Computed values

- B1 cadmium sulfide, (110) surface plane, 13.4 Å thick: PBE work function Φ 5.02 eV [experiment: CdS (P63mc): work function 4.7 eV]
- rhombohedral AlInN2 [R-3m, no. 166], (11-20) surface plane, 6.1 Å thick: LDA work function Φ 4.86 eV
- orthorhombic tantalum pentoxide [Cmmm, no. 65]: PBE calculated band gap 2.26 eV [experiment: Ta2O5 (phase not stated): band gap 4.2 eV (300 K)]
- α-tungsten trioxide [P4/ncc, no. 130], (100) surface plane, 5.3 Å thick: PBEsol mean nearest-neighbour distance 1.758 Å, vertical distance between the film's topmost and bottommost nuclei 4.842 Å, closest atom–atom distance 1.698 Å
- rhombohedral InGaSeTe [R3m, no. 160]: PET-OMAD-S+D3(BJ) (machine-learned potential) average volume per atom 27.3 Å³ per atom
- trigonal NbWSSe3 [P3m1, no. 156], phosphorus dopant on a sulfur site (P_S), site fraction 1/4: PBE electronic density of states near the Fermi level (within about 0.4 eV) 0.469 states/eV per atom
- wurtzite zinc oxide: r2SCAN calculated band gap 1.23 eV [experiment: band gap 3.3 eV (adamantine, 300 K)]
- trigonal Mo4S2AsTe5 [P3m1, no. 156], large pair separation: r²SCAN+rVV10 (remark: doubtful) pair interaction energy E_int (negative values indicate attraction) 0.336 eV
- Bi3SbTe6, nanosheet: HSE06 (remark: doubtful) electron affinity χ 4.35 eV
- trigonal Hf2ZrC3 [P-3m1, no. 164], (10-10) surface plane, 5.7 Å thick: SevenNet-0 (machine-learned potential) surface energy 3.68 J m⁻²
- Zn2TeS [P-4m2]: PBE ΔE_mix vs. F-43m ZnTe and F-43m ZnS 63.13 meV per atom
- alpha-Ga2O3 [R-3c]: PBE average volume per atom 10.1 Å³ per atom [experiment: Ga2O3 (C2/m): volume 10.44 Å³/atom (273 K, diffraction)]
- monoclinic Bi3SbSe3Te3 [Cm, no. 8]: r²SCAN+D3(BJ) hole effective mass (harmonic mean over directions) 0.138 m_e, ΔE_mix vs. C2/m Sb4Se3Te3 and C2/m Bi4Se3Te3 -1.260 meV per atom
- epsilon-Ag3Sn, zinc dopant on a silver site (Zn_Ag) (site 1 of 2), site fraction 1/24: PBEsol electronic density of states near the Fermi level (within about 0.4 eV) 0.275 states/eV per atom
- monoclinic Sc2TaNbO8 [Cm, no. 8]: MACE-MPA-0+D3(BJ) (machine-learned potential) Debye temperature from elastic constants 455.6 K
- Ba2CaMoO6 [I4/m], neutral Ba vacancy, 30-atom cell: PBE net spin magnetization integrated over the cell 2 μB, highest spin magnetic moment among all atomic sites 0.421 μB